1. wurtzite BP [No. 186], chlorine on the phosphorus site, site fraction 1/36: HSE06 hybrid DFT calculated largest gap near E$_{F}$ 0.744 eV, calculated electronic gap between occupied and empty levels 0.000 eV; vs expt.: undoped BP (adamantine, F-43m): band gap = 2.0 eV (300 K)
2. CdZn$_{2}$S$_{3}$ [No. 8], indium on the cadmium site (site 2 of 2), site fraction 1/6: HSE06 hybrid DFT (remark: doubtful: the moment doesn't fit the electron count, so bands are partly filled on this k-mesh) calculated largest gap near E$_{F}$ 2.099 eV, calculated electronic gap between occupied and empty levels 0.000 eV, M$_{tot}$ per cell 0.750 Bohr magnetons, maximum local spin moment 0.234 Bohr magnetons
3. MgS [P42/mnm], P substituting for S, 1 in 16: DD-r2SCANH (remark: doubtful) calculated largest gap near E$_{F}$ 2.864 eV
4. PbCd$_{3}$Se$_{2}$Te$_{2}$ [No. 8], bismuth on the tellurium site (next to 4 Cd), site fraction 1/8: HSE06 hybrid DFT (remark: doubtful: the k-mesh, or the interpolation on it, may be too coarse) calculated largest gap near E$_{F}$ 1.043 eV
5. fergusonite LuTaO$_{4}$ [No. 15]: BLYP calculated largest gap near E$_{F}$ 4.051 eV, calculated electronic gap between occupied and empty levels 4.051 eV
6. TiGeO4 [P21212], Sb substituting for Ge, 1 in 8: WC calculated largest gap near E$_{F}$ 2.144 eV, calculated electronic gap between occupied and empty levels 0.000 eV
7. Hf$_{4}$ZrSSe$_{9}$ [No. 156], neutral hydrogen interstitial defect, 45 atoms per supercell: HSE06+D3(BJ) (remark: doubtful: the moment doesn't fit the electron count, so bands are partly filled on this k-mesh) calculated largest gap near E$_{F}$ 0.780 eV, calculated electronic gap between occupied and empty levels 0.000 eV, M$_{tot}$ per cell 0.500 Bohr magnetons, maximum local spin moment 0.135 Bohr magnetons
8. RbMnO4 [Pnma], Tc substituting for Mn, 1 in 4: HSE06 hybrid DFT calculated largest gap near E$_{F}$ 3.684 eV, calculated electronic gap between occupied and empty levels 3.684 eV
9. NiAs-type MgTe [P63/mmc], Be substituting for Mg, 5.56% Be: HSE06 hybrid DFT calculated largest gap near E$_{F}$ 1.483 eV, calculated electronic gap between occupied and empty levels 1.483 eV; vs expt.: undoped MgTe (zincblende, F-43m): band gap = 3.4 eV (direct, low temperature)
10. Al$_{3}$NP$_{2}$ [No. 44]: r2SCAN+SOC calculated largest gap near E$_{F}$ 0.691 eV, calculated electronic gap between occupied and empty levels 0.691 eV
11. Ba2Sc2O5 [Ima2], neutral Sc vacancy (4-fold site), 36-atom cell: r2SCAN+D3(BJ) calculated largest gap near E$_{F}$ 2.986 eV, calculated electronic gap between occupied and empty levels 0.000 eV
12. tetragonal BeAg₂SiS₄ [#82]: r2SCAN+D3(BJ) calculated largest gap near E$_{F}$ 2.765 eV, calculated electronic gap between occupied and empty levels 2.765 eV
13. AgIn$_{2}$PSe$_{2}$ [No. 119]: HSE12 calculated largest gap near E$_{F}$ 1.173 eV, calculated electronic gap between occupied and empty levels 1.173 eV
14. Sc3Al3N2O6 [C2/m], Sn substituting for Sc (4-fold site), 1 in 6: r2SCANh calculated largest gap near E$_{F}$ 0.780 eV, calculated electronic gap between occupied and empty levels 0.500 eV, M$_{tot}$ per cell 0.997 Bohr magnetons, maximum local spin moment 0.259 Bohr magnetons
15. B4 MgSe, antimony on the magnesium site, site fraction 1/24: HSE06+SOC calculated largest gap near E$_{F}$ 1.342 eV, calculated electronic gap between occupied and empty levels 1.342 eV, M$_{tot}$ per cell 0.956 Bohr magnetons, maximum local spin moment 0.491 Bohr magnetons, largest orbital moment magnitude on any atom 0.004 Bohr magnetons; vs expt.: undoped MgSe (zinc blende, F-43m): band gap = 4.05 eV (300 K)
16. bixbyite In$_{2}$O$_{3}$ [No. 206]: HSE06 hybrid DFT calculated largest gap near E$_{F}$ 2.608 eV, calculated electronic gap between occupied and empty levels 2.608 eV; vs expt.: band gap = 2.9 eV (bixbyite)
17. ordered Sb₂S₀.₅Se₀.₅Te₂ [R3m, No. 160], neutral S on the Se site, 40-atom cell: HSE06+D3(BJ) calculated largest gap near E$_{F}$ 0.240 eV, calculated electronic gap between occupied and empty levels 0.240 eV
18. Ba$_{3}$SiO$_{5}$ [No. 140], tellurium on the silicon site, site fraction 1/4: HISS calculated largest gap near E$_{F}$ 4.236 eV, calculated electronic gap between occupied and empty levels 4.236 eV
19. InGa3Al2N6 [P31m], neutral In-on-Ga antisite, 36-atom cell: DD-r2SCANH calculated largest gap near E$_{F}$ 3.862 eV, calculated electronic gap between occupied and empty levels 3.862 eV
20. HP2-SiS$_{2}$ [No. 14], gold on the silicon site (site 3 of 3), site fraction 1/12: GW (G0W0 from r2SCAN) calculated largest gap near E$_{F}$ 2.520 eV, calculated electronic gap between occupied and empty levels 1.445 eV
21. MgZn$_{2}$S$_{3}$ [No. 186], chlorine on the sulfur site (next to 3 Mg and 1 Zn), 16.7% Cl-doped: vdW-DF2 (remark: doubtful: the cells may be in different spin or electronic states, so their differences needn't come from the stated change) calculated largest gap near E$_{F}$ 1.022 eV
22. PbHgSSe [No. 156], gallium on the lead site, site fraction 1/9: DFT-LDA calculated largest gap near E$_{F}$ 0.750 eV, calculated electronic gap between occupied and empty levels 0.000 eV
23. Sr$_{2}$Sb$_{2}$O$_{7}$ [No. 74], nitrogen on the oxygen site (site 2 of 3), site fraction 1/28: HSE06 hybrid DFT calculated largest gap near E$_{F}$ 2.504 eV, calculated electronic gap between occupied and empty levels 2.504 eV, M$_{tot}$ per cell 1 Bohr magnetons, maximum local spin moment 0.723 Bohr magnetons; vs expt.: Sr2Sb2O7 (Imma): optical gap = 4.3 eV (from a Tauc plot, at an unstated temperature, by diffuse reflectance, on a powder)
24. Ca$_{9}$Sn$_{3}$O$_{2}$ [No. 164]: SOGGA11 calculated largest gap near E$_{F}$ 0.383 eV, calculated electronic gap between occupied and empty levels 0.383 eV